First-principles data

Crystal	Space group	System	Theory	Remark	Result	measured
Y4BiSb3	Cmmm	-	PBEsol	-	volume 29.0 A^3/atom	-
B20 CoSi	P213	+2% uniaxial strain along [111]	MS2	-	calculated band-gap energy 0.00 eV	-
Ca2CdO3	Immm	-	PBEsol	-	lowest optical phonon frequency at Γ (imaginary shown as negative) 117.0 cm^-1; orientationally averaged electronic relative permittivity εr,∞ 4.528; directionally averaged long-wavelength refractive index 2.128	-
C6H22N2O6P2	P2_1/c	-	r²SCAN+rVV10	-	conduction-band effective mass 1.64 m_e	-
RhNiZnGa	F-43m	(110) plane strained biaxially by +1.2%	MACE-MPA-0 (machine-learned potential)	-	volume 13.3 A^3/atom	-
Sc3TiSn2N2	P3m1	+1.6% biaxial strain in the (0001) plane	PBEsol	-	volume 16.2 A^3/atom	-
CaZnGa3	I-4m2	-	PBEsol	without LO-TO splitting	highest Γ-point phonon frequency 248 cm^-1	-
Cs2Ag2ZrSe4	P1	-	PET-MAD-S 1.6+D3(BJ) (machine-learned potential)	-	VRH shear modulus G 9.57 GPa; Young's modulus E in the Hill approximation 24.62 GPa; highest phonon frequency at q = 0 for the cell used in the calculation 301.8 cm^-1; energy measured from that of the C222 ordering with an unlike-pair fraction of 100% 110.0 meV atom⁻¹; isotropic Poisson ratio (VRH) 0.286; isotropic aggregate VP 2.471 km s⁻¹	-
Li5IrO4	C2/m	-	LDA	-	enthalpy of formation -1.86 eV per atom	-
NaCaIrH6	I-4m2	-	r2SCAN	-	volume 10.3 A^3/atom	-
wurtzite ZnSe	P6_3mc	-	HISS	-	volume 22.7 A^3/atom	volume 22.39 Å³/atom (diffraction)
SnAu2InBi	P3m1	-	HSE06	-	enthalpy of formation -0.01 eV per atom	-
UNi4In	F-43m	-	PBEsol	-	DOS within ~0.2 eV of EF 1.516 states/eV per atom; near-EF spin polarization 25.19 %; maximum site-projected spin moment 0.245 Bohr magnetons	-
InN	P4_2/mnm	(001) plane strained biaxially by -1%	GFN1-xTB (tight binding)	-	volume 18.2 A^3/atom	unstrained InN (P63mc): volume 15.39 Å³/atom (diffraction)
C4H10O	P1	under an applied pressure of 6 GPa	LDA	-	volume 5.5 A^3/atom	C4H10O (P1) at ambient pressure: volume 7.99 Å³/atom (110 K, diffraction)
Cu3AgGa2Al2Te8	C2	+0.8% biaxial strain in the (001) plane	HSE06	-	d_max from Te to its first coordination shell 2.754 Å; ε⊥ (normal to the (001) plane) -0.760 %	-